Computed values

Task: estimate the LAK result for Sc2As in P-62m (remark: doubtful: the average over energy may be far from the value at the Fermi level itself, and can even change the other way).
Answer: density of states within about 0.2 eV of the Fermi level 0.990 states/eV per atom

Task: estimate the PET-MAD-S 1.6 (machine-learned potential) result for InGa$_2$Sb$_3$ in Pmm2 (remark: without LO-TO splitting).
Answer: highest zone-center phonon frequency 215 cm⁻¹

Q: What does RPA@r2SCAN give for CaPtP in P-6m2?
A: The formation energy is -1.10 eV per atom.

Q: What does r²SCAN give for ordered Cs$_{1.5}$Rb$_{0.5}$AuSb in Pm?
A: The theoretical smallest direct gap is 1.380 eV.

Task: estimate the MS1 result for ordered Zr$_{0.5}$Ti$_{0.5}$PtSi in P-4m2 (under biaxial strain of -0.8% in the (100) plane).
Answer: theoretical smallest direct gap 1.389 eV

Q: What does HSE03 give for Lu2B in Fm-3m?
A: The bulk modulus is 82 GPa.

Q: What does SCAN+rVV10 give for Ba$_2$TaSnO$_6$ in Fm-3m?
A: The formation energy is -2.86 eV per atom.

Task: estimate the TM result for VRh in Cmmm (under biaxial strain of +3% in the (100) plane).
Answer: volume 13.8 Å³ per atom
As measured, unstrained VRh (P4/mmm) has a volume of 13.58 Å³/atom (diffraction).

Task: estimate the HSE result for Ti2Zn2InGa in P-6m2.
Answer: theoretical band gap 0.00 eV

Q: What does r²SCAN give for Sr$_2$AuBiO$_6$ in C2/m (under biaxial strain of +0.8% in the (010) plane)?
A: The longest distance from Bi to its first shell of neighbours is 2.160 Å and the strain normal to the (010) plane is -0.749 %.

Task: estimate the mTASK result for PbCoCu$_2$O$_4$ in P4/mmm.
Answer: density of states within about 0.2 eV of the Fermi level 0.246 states/eV per atom, spin polarisation near the Fermi level 43.38 % and largest spin moment on one atom 2.240 μB

Q: What does DFT-LDA give for AlSb in P6$_3$/mmc (under biaxial strain of -2% in the (0001) plane) (remark: without LO-TO splitting)?
A: The highest zone-center phonon frequency is 238 cm⁻¹.
When unstrained AlSb (F-43m) is measured, the highest zone-centre phonon is 319 cm⁻¹ (infrared reststrahlen reflectivity).